HSE06@PBE predicts that a neutral vacancy on the O sublattice (site 1 of 2) in sodium carbonate (Na<sub>2</sub>CO<sub>3</sub>) in P-1, #2 (simulation box of 36 atoms) has a calculated largest E<sub>g</sub> near the Fermi energy of 4.188 eV and a calculated ε(lowest unoccupied) − ε(highest occupied) of 4.188 eV.
HSE06@PBE predicts that HfO<sub>8</sub>Zr<sub>3</sub> in Pmm2, #25 has a calculated largest E<sub>g</sub> near the Fermi energy of 6.169 eV and a calculated ε(lowest unoccupied) − ε(highest occupied) of 6.169 eV.
HSE06@PBE gives a P substitutional on S in a sheet of MoSSe (dopant: P, 12.5%) a calculated largest E<sub>g</sub> near the Fermi energy of 1.476 eV, a calculated ε(lowest unoccupied) − ε(highest occupied) of 0.363 eV, a total magnetic moment per cell of 0.997 Bohr magnetons and a maximum spin magnetic moment on a single atom of 0.136 Bohr magnetons.
DFT-HSE06 gives CdO<sub>2</sub>Zn in P3m1, #156 a calculated largest E<sub>g</sub> near the Fermi energy of 0.959 eV and a calculated ε(lowest unoccupied) − ε(highest occupied) of 0.959 eV.
HSE06@PBE gives K5Cl4I in C2/m a calculated largest E<sub>g</sub> near the Fermi energy of 4.519 eV and a calculated ε(lowest unoccupied) − ε(highest occupied) of 4.519 eV.
PBE0+D3(BJ)-ATM predicts that a neutral vacancy on the O sublattice (next to 1 Ga and 3 Sc) in GaO<sub>3</sub>Sc in Cm, #8 (simulation box of 30 atoms) has a calculated largest E<sub>g</sub> near the Fermi energy of 3.618 eV and a calculated ε(lowest unoccupied) − ε(highest occupied) of 3.618 eV.
DFT-PBEsol gives a neutral native Zn interstitial in CdMgO<sub>3</sub>Zn in Cm, #8 (simulation box of 36 atoms) a calculated largest E<sub>g</sub> near the Fermi energy of 0.621 eV and a calculated ε(lowest unoccupied) − ε(highest occupied) of 0.000 eV.
Experiment gives P2SrZn2 (P-3m1) an optical gap of 1.7 eV (an indirect gap, at an unstated temperature, from a diffuse-reflectance Tauc plot, on a powder). DFT-r2SCAN predicts that a Cu substitutional on Zn in P<sub>2</sub>SrZn<sub>2</sub> in P-3m1, #164 (substituted fraction x = 1/12) has a calculated largest E<sub>g</sub> near the Fermi energy of 0.982 eV and a calculated ε(lowest unoccupied) − ε(highest occupied) of 0.000 eV.
r2SCAN+D3(BJ)-ATM predicts that a Se substitutional on P in Al<sub>2</sub>As<sub>3</sub>Ga<sub>2</sub>P in P-4m2, #115 (substituted fraction x = 1/4) has a calculated largest E<sub>g</sub> near the Fermi energy of 1.469 eV and a calculated ε(lowest unoccupied) − ε(highest occupied) of 0.000 eV.
HSE06@PBE gives a neutral vacancy on the N sublattice (site 3 of 3) in Al<sub>5</sub>GaN<sub>6</sub> in P31m, #157 (simulation box of 36 atoms) a calculated largest E<sub>g</sub> near the Fermi energy of 2.935 eV, a calculated ε(lowest unoccupied) − ε(highest occupied) of 0.637 eV, a total magnetic moment per cell of 0.999 Bohr magnetons and a maximum spin magnetic moment on a single atom of 0.128 Bohr magnetons.
revPBE+D3(BJ) gives a neutral Mg vacancy (site 6 of 6) in Mg2SSe in Cm (36-atom cell) a calculated largest E<sub>g</sub> near the Fermi energy of 1.477 eV and a calculated ε(lowest unoccupied) − ε(highest occupied) of 1.477 eV.
In the lab, ZnTe (P63mc) shows a band gap of 2.3 eV (nanostructure, micro-photoluminescence of single nanowires at room temperature). PBE+D3 gives wurtzite ZnTe in P63mc a calculated largest E<sub>g</sub> near the Fermi energy of 1.335 eV and a calculated ε(lowest unoccupied) − ε(highest occupied) of 1.335 eV.
DFT-r2SCAN gives a Pb substitutional on Ag in AgBS<sub>2</sub> in I-42d, #122 (dopant: Pb, 25%) a calculated largest E<sub>g</sub> near the Fermi energy of 1.244 eV and a calculated ε(lowest unoccupied) − ε(highest occupied) of 0.000 eV.
Experimentally, SnO2 (P42/mnm) has a band gap of 3.54 eV. HSE06@PBE gives rutile tin dioxide in P4<sub>2</sub>/mnm, #136 a calculated largest E<sub>g</sub> near the Fermi energy of 2.757 eV and a calculated ε(lowest unoccupied) − ε(highest occupied) of 2.757 eV.
Experimentally, undoped ZnSe0.5Te0.5 (alloy, F-43m) has a band gap of 2.12 eV. HSE06@PBE predicts that neutral Zn on the Te site in SeTeZn<sub>2</sub> in P-4m2, #115 (simulation box of 32 atoms) has a calculated largest E<sub>g</sub> near the Fermi energy of 1.781 eV and a calculated ε(lowest unoccupied) − ε(highest occupied) of 1.781 eV.
HSEsol gives Ga<sub>4</sub>SSe<sub>3</sub> in P3m1, #156 a calculated largest E<sub>g</sub> near the Fermi energy of 1.729 eV and a calculated ε(lowest unoccupied) − ε(highest occupied) of 1.729 eV.
BLYP gives Y2TaNbO8 in C2 a calculated largest E<sub>g</sub> near the Fermi energy of 3.578 eV and a calculated ε(lowest unoccupied) − ε(highest occupied) of 3.578 eV.
Measurements on undoped BiSbSe2Te (tetradymite solid solution, R-3m) find a band gap of 0.3 eV (77 K, scanning tunneling spectroscopy). PBE+D3(BJ) predicts that a neutral Te vacancy in BiSbSe2Te in R3m (35-atom cell) has a calculated largest E<sub>g</sub> near the Fermi energy of 0.412 eV and a calculated ε(lowest unoccupied) − ε(highest occupied) of 0.412 eV.
Experimentally, undoped ZnGeN2 (Pna21) has a band gap of 3.4 eV (direct). HSE06@PBE predicts that a Mg substitutional on Zn in zinc germanium nitride (ZnGeN<sub>2</sub>) in R-3m, #166 (substituted fraction x = 1/7) has a calculated largest E<sub>g</sub> near the Fermi energy of 2.103 eV and a calculated ε(lowest unoccupied) − ε(highest occupied) of 2.103 eV.
PBEsol0 gives a neutral vacancy on the Ge sublattice in β-germanium nitride (simulation box of 28 atoms) (remark: doubtful) a calculated largest E<sub>g</sub> near the Fermi energy of 2.046 eV.
When undoped CdSnO3 (Pnma) is measured, the band gap is 3.0 eV (powder). B3LYP gives In substituting for Sn in CdSnO3 in R32 (1 in 6) a calculated largest E<sub>g</sub> near the Fermi energy of 1.288 eV and a calculated ε(lowest unoccupied) − ε(highest occupied) of 0.000 eV.
Measurements on BiCl2CuS (Cmcm) find an optical gap of 1.25 eV (at an unstated temperature, by diffuse reflectance, on a polycrystalline sample). DFT (LDA) gives neutral Bi on the S site in BiCl<sub>2</sub>CuS in Cmcm, #63 (simulation box of 30 atoms) a calculated largest E<sub>g</sub> near the Fermi energy of 0.290 eV and a calculated ε(lowest unoccupied) − ε(highest occupied) of 0.000 eV.
MS2 gives In substituting for Sn (site 2 of 2) in RbSn2P3O12 in R-3 (1 in 4) a calculated largest E<sub>g</sub> near the Fermi energy of 3.989 eV and a calculated ε(lowest unoccupied) − ε(highest occupied) of 0.000 eV.
HSEsol predicts that neutral In on the Al site in AlInSe<sub>4</sub>Zn in I-4, #82 (simulation box of 35 atoms) has a calculated largest E<sub>g</sub> near the Fermi energy of 2.378 eV and a calculated ε(lowest unoccupied) − ε(highest occupied) of 2.378 eV.
SCAN gives a neutral native S interstitial in CdPbSSe in R3m, #160 (simulation box of 28 atoms) a calculated largest E<sub>g</sub> near the Fermi energy of 0.988 eV and a calculated ε(lowest unoccupied) − ε(highest occupied) of 0.988 eV.
DFT-r2SCAN gives a Cl substitutional on O (site 3 of 6) in AlInO<sub>6</sub>Zn<sub>3</sub> in R3m, #160 (dopant: Cl, 16.7%) a calculated largest E<sub>g</sub> near the Fermi energy of 0.725 eV and a calculated ε(lowest unoccupied) − ε(highest occupied) of 0.000 eV.
When Si0.5Ge0.5 (alloy, amorphous) is measured, the optical gap is 1.43 eV (film, hydrogenated a-Si,Ge:H, about 50 at.% Ge, magnetron sputtered, Tauc plot). AM05 gives GeSi in Cm, #8 a calculated largest E<sub>g</sub> near the Fermi energy of 0.553 eV and a calculated ε(lowest unoccupied) − ε(highest occupied) of 0.553 eV.
HSEsol predicts that a neutral Li vacancy in Li2PtH4 in I4/mmm (28-atom cell) has a calculated largest E<sub>g</sub> near the Fermi energy of 2.655 eV, a calculated ε(lowest unoccupied) − ε(highest occupied) of 0.000 eV, a total magnetic moment per cell of 0.977 Bohr magnetons and a maximum spin magnetic moment on a single atom of 0.149 Bohr magnetons.
DFT-PBE predicts that AlN<sub>2</sub>Sc in Pmn2<sub>1</sub>, #31 has a calculated largest E<sub>g</sub> near the Fermi energy of 2.452 eV and a calculated ε(lowest unoccupied) − ε(highest occupied) of 2.452 eV.
DFT (LDA) gives cadmium zirconate (CdZrO<sub>3</sub>) in R3c, #161 a calculated largest E<sub>g</sub> near the Fermi energy of 2.515 eV and a calculated ε(lowest unoccupied) − ε(highest occupied) of 2.515 eV.
As measured, undoped SiO2 (quartz, P3121) has a band gap of 9.0 eV (approximate). TPSS predicts that a neutral O vacancy (site 2 of 2) in SiO2 in P6322 (36-atom cell) has a calculated largest E<sub>g</sub> near the Fermi energy of 5.800 eV and a calculated ε(lowest unoccupied) − ε(highest occupied) of 5.800 eV.
In the lab, unstrained SnO (P4/nmm) shows a band gap of 0.7 eV (indirect, optical absorption). DFT-HSE06 gives tin monoxide (SnO) in Pmn2<sub>1</sub>, #31 ((010) biaxial strain, ε<sub>∥</sub> = +2.4%) a calculated largest E<sub>g</sub> near the Fermi energy of 2.166 eV and a calculated ε(lowest unoccupied) − ε(highest occupied) of 2.166 eV.